When unstrained ZnS (2H, P63mc) is measured, the band gap is 3.91 eV (2 K, gap at Gamma). Within SCAN0, wurtzite ZnS (space group P63mc) (+2.25% uniaxial strain along [1-100], other dimensions held) is found to have a computed electronic band gap of 4.29 eV.

When unstrained SnTiO3 (R-3) is measured, the band gap is 1.82 eV (powder, diffuse reflectance). monoclinic SnTiO₃ (space group P2₁/m) ((010) in-plane biaxial strain of +1.2%) was studied in TASK, where its computed electronic band gap equals 2.65 eV.